Simulation summary

Calculations on MnCoGa in No. 107 with DFT-PBEsol (remark: without LO-TO splitting) yield a highest Γ-point phonon frequency of 274 cm-1. Calculations on BaYLiSe3 in No. 63 with MACE-MPA-0 (machine-learned potential) (remark: without LO-TO splitting) yield a highest Γ-point phonon frequency of 373 cm-1. Calculations on Co2Pt2PdMn2Ni in No. 12 with PET-OMat-S (machine-learned potential) (remark: without LO-TO splitting) yield a highest Γ-point phonon frequency of 271 cm-1. With MACE-MPA-0 (machine-learned potential), we obtain for AgCNTe in No. 58 (remark: without LO-TO splitting) a highest Γ-point phonon frequency of 2176 cm-1. With SevenNet-0 (machine-learned potential), we obtain for La4In5O13 in No. 55 (remark: without LO-TO splitting) a highest Γ-point phonon frequency of 505 cm-1. Calculations on MgScTa in No. 107 with MACE-MPA-0 (machine-learned potential) (remark: without LO-TO splitting) yield a highest Γ-point phonon frequency of 207 cm-1. Calculations on Pd6Ge2Si in No. 189 with PET-OMat-S (machine-learned potential) (remark: without LO-TO splitting) yield a highest Γ-point phonon frequency of 343 cm-1. With MACE-MPA-0 (machine-learned potential), we obtain for HfNbMn3Ge4 in No. 42 (remark: without LO-TO splitting) a highest Γ-point phonon frequency of 274 cm-1. With DFT-PBEsol, we obtain for RhCu5 in No. 10 (remark: without LO-TO splitting) a highest Γ-point phonon frequency of 280 cm-1. With MACE-MPA-0 (machine-learned potential), we obtain for MnFe2PdNi2 in No. 99 (remark: without LO-TO splitting) a highest Γ-point phonon frequency of 234 cm-1. With MACE-MPA-0 (machine-learned potential), we obtain for HfTi2N3 in P21/m (remark: without LO-TO splitting) a highest Γ-point phonon frequency of 552 cm-1. With PET-OMat-S (machine-learned potential), we obtain for Mg3Cu4Sn in I4/mmm (remark: without LO-TO splitting) a highest Γ-point phonon frequency of 280 cm-1. With DFT-PBEsol, we obtain for LaSO in No. 64 (remark: without LO-TO splitting) a highest Γ-point phonon frequency of 502 cm-1. Experiment gives it a highest zone-centre phonon of 498 cm⁻¹ (powder, Raman). Calculations on CoAg2Cu2 in I4/mmm with EAM (force field) (remark: without LO-TO splitting) yield a highest Γ-point phonon frequency of 245 cm-1. With PET-MAD-S 1.6 (machine-learned potential), we obtain for delta-titanium(II) hydride in No. 225 (+2% uniaxial strain along [110], other dimensions held) (remark: doubtful: the cells may differ in a second way, such as a distortion that only some of them made, so their differences needn't come from the stated change; without LO-TO splitting) a highest Γ-point phonon frequency of 1317 cm-1. With DFT-PBEsol, we obtain for BaCaP in P4/nmm (remark: without LO-TO splitting) a highest Γ-point phonon frequency of 243 cm-1.